Computed values

With r2SCAN, against HSE06's band edges, we obtain for N on O's site in SrCa2O3 in P-3m1 a defect donor level below the conduction band edge of 3.87 eV, an ionisation energy of the defect's deepest level with respect to the closer band edge of 2.49 eV and a dopant acceptor level above the VBM of 2.52 eV.
With the study of adsorption in HSE06+D4 (starting from r2SCAN's structures), we obtain for a (20-1)-oriented surface of cesium yttrium copper telluride CsY3Cu2Te6 in C2/m, no. 12 a HSE06-D4 adsorption energy of CO of -0.58 eV.
With HSE06, we obtain for SrV2O6 in Pnma a formation energy per atom of -2.66 eV atom⁻¹.
Calculations on the titanium tin oxide Ti4SnO10 in P-1, no. 2 with py-sc-fermi, on r2SCAN's energies with HSE06's band edges yield a Fermi level relative to the VBM at 300 K of 0.81 eV and a log10 of the free hole concentration in cm⁻³ at 300 K of 6.3.
With r2SCAN, we obtain for a (001)-oriented surface of strontium gallium germanide Sr3GaGe3 in Imm2, no. 44 an adsorption energy of intact H2O (r²SCAN) of -0.80 eV.
Calculations on CuMnO2 in C2/m (transition: Néel) with HSE06 fit to orders yield a MFA antiferromagnetic ordering temperature T_N by total-energy mapping with the HSE06 hybrid functional of 160 K, a HSE06 Weiss constant from a fit to ordered spin states of -179 K, a width of the magnon spectrum from mapping HSE06 energies of magnetic orders onto a spin model of 21 meV and a spin-wave velocity v_sw from exchange constants fitted to magnetic orders in HSE06 of 8.7 km s⁻¹.
With r2SCAN+U, we obtain for NiMnSc2O6 in P21/c a theoretical minimum vertical gap between the valence and conduction bands of 2.33 eV.
Calculations on the potassium gadolinium palladium oxide KGdPdO3 in C2/m, no. 12 with r2SCAN yield a maximum local magnetic moment of 6.85 μB, a saturation magnetic polarisation J_s of 0.00 T and a lowest energy among non-FM spin configurations, referenced to FM of -2 meV per magnetic atom.
Calculations on the scandium rhodium silicide ScRhSi in Pnma, no. 62 with r2SCAN yield an average volume per atom of 15.9 A^3/atom.
With HSE06, we obtain for Ag2ZnGeSe4 in I-4 a theoretical minimum vertical gap between the valence and conduction bands of 1.28 eV and a theoretical band gap including spin-orbit coupling of 1.23 eV.
Calculations on AgZnGaTe3 in Cm with r2SCAN yield a crystal density of 5.77 g/cm3, a decomposition energy (negative if stable) of 17 meV/atom and a cohesive energy of the solid of 2.73 eV atom⁻¹.
With r2SCAN, we obtain for Heusler MnPd2Sb an average volume per atom of 16.7 A^3/atom. Experiment gives MnPd2Sb (Fm-3m) a volume of 16.57 Å³/atom (diffraction).
With r2SCAN, from the Fermi surface, we obtain for the Sc-Rh-Ag compound Sc5Rh4Ag in P4/mmm, no. 123 a direction-averaged plasma frequency of 4.17 eV.
Calculations on an isolated Si impurity in titanium niobium carbide TiNb3C4 in Cmmm, no. 65 with r2SCAN yield an enthalpy of solution of Si substituting for C of 3.18 eV, a solution energy of Si on the C site at saturation of 3.78 eV and a volume change per Si atom substituting for C of 10.6 Å³.
Calculations on an Al interstitial defect in yttrium boride YB4 in P4/mbm, no. 127 with r2SCAN yield an Al binding energy (one added atom) of -5.31 eV, a single-Al insertion potential of -1.77 V, a ΔV_rel(Al_i) of 13.4 Å³ and a Δμ_tot of the cell upon incorporation of a single Al atom of 0.26 μB.
With r2SCAN, we obtain for a (100)-oriented surface of L10 PtFe a γ_surf of 2.26 J/m2.
Calculations on Y5Fe2Te2 in Cmcm with r2SCAN+rVV10 yield a theoretical E_g of 0.00 eV.
Calculations on the indium aluminum oxide InAlO3 in P63/mmc, no. 194 with r2SCAN yield a crystal density of 5.80 g/cm3, a decomposition energy (negative if stable) of 32 meV/atom and a cohesive energy of the solid of 5.45 eV atom⁻¹.
Calculations on Rb2SiF6 in Fm-3m, no. 225 with r2SCAN+rVV10 yield a crystal density of 3.64 g/cm3, a decomposition energy (negative if stable) of -83 meV/atom and a cohesive energy of the solid of 4.77 eV atom⁻¹. In the lab, Rb2SiF6 (Fm-3m) shows a density of 3.332 g/cm³.
Calculations on the lanthanum platinum silicide La2Pt6Si in R-3m, no. 166 with r2SCAN yield an average volume per atom of 18.9 A^3/atom.
With r2SCAN, we obtain for Fe2Mo3O12 in Pbcn a net magnetic moment μ of 0.00 μ_B/atom.
Calculations on rock salt ScSe with r2SCAN+rVV10 yield a weighted surface energy of the Wulff shape of 0.618 J/m2, a Wulff area ratio A_{hkl}/A_total for the dominant form of 100 %, a flatness of the equilibrium crystal shape of 1, an elongation of the equilibrium crystal habit of 1, a Wulff shape sphericity Ψ of 0.81 and an energy of formation for a particle 5 nanometres in size of -1.718 eV atom⁻¹.
With the study of a defect (r2SCAN, against HSE06's band edges), we obtain for a Fe interstitial defect in tetragonal MoBaO4 an interstitial formation energy at mid-gap (elemental reference) of 1.07 eV.
Calculations on Ga3VN20O56 in C2, no. 5 with r2SCAN+rVV10 yield an average volume per atom of 11.9 A^3/atom.